formula & symmetry & case & experiment & theory & remark & result \\
\hline
CdCl2-type NiCl2 & R-3m & -3% biaxial strain in the (0001) plane & unstrained NiCl2 (CdCl2 type, R-3m): ordered moment = 2.11 μB (for Ni) & r²SCAN & - & highest spin moment of any atom 1.546 μ_B \\
Ca3Ni7C2 & P6_3/mmc & - & - & GGA-PBE & - & highest spin moment of any atom 0.000 μ_B \\
FeCr2Se4 & Fd-3m & - & FeCr2Se4 (monoclinic, C2/m): ordered moment = 3.4 μB (for Fe, neutron diffraction) & HSE06 & - & highest spin moment of any atom 3.473 μ_B \\
Cs4LiFeBr8 & P4/mmm & +4.5% biaxial strain in the (001) plane, other dimensions held & - & GGA-PBEsol & - & highest spin moment of any atom 2.579 μ_B; strain energy per atom 7.761 meV atom⁻¹; avg. in-plane stress (+ = tension) 0.623 GPa \\
ilmenite-type MnNiO3 & - & +4.5% strain applied along the [1-100] axis & unstrained MnNiO3 (R-3): ordered moment = 2.2 μB (for Mn, neutron diffraction) & HSE06 & not the ground state & highest spin moment of any atom 3.171 μ_B \\
Na3SbNi2O6 & C2/m & - & - & PBE+U & - & highest spin moment of any atom 1.770 μ_B \\
Ti3TaO8 & Immm & - & - & GGA-PBEsol & - & highest spin moment of any atom 0.136 μ_B \\
MnCoSiO4 & Pnma & - & - & r²SCAN & - & highest spin moment of any atom 4.540 μ_B \\
CsCl-type TiCu & - & - & - & GGA-PBE & - & highest spin moment of any atom 0.535 μ_B \\
ScBi2FeO6 & R3 & (0001) biaxial strain, ε = +0.75% & - & LAK & not the ground state & highest spin moment of any atom 4.129 μ_B \\
Bi2Mn2Fe2O9 & P2_1/c & - & - & PBE+U & - & highest spin moment of any atom 4.190 μ_B \\
CuAlCr4S8 & F-43m & (001) biaxial strain, ε = -1.5% & unstrained CuAlCr4S8 (F-43m): ordered moment = 2.2 μB (for Cr, 2 K, powder neutron diffraction) & GGA-PBEsol & - & highest spin moment of any atom 3.023 μ_B \\
Cs2Ti6V2O17 & C2/m & - & - & PBE+U & - & highest spin moment of any atom 1.050 μ_B \\
Rb4CdNi3F12 & R-3m & - & - & PBE+U & - & highest spin moment of any atom 1.830 μ_B \\
LiCr3Fe3P4 & P-6m2 & - & - & GGA-PBE & - & highest spin moment of any atom 1.200 μ_B \\
MnPSe3 & C2/m & - & MnPSe3 (R-3): ordered moment = 4.67 μB (for Mn, give or take 0.15, at 15 K, by neutron total scattering, on a powder) & r²SCAN & - & highest spin moment of any atom 4.346 μ_B \\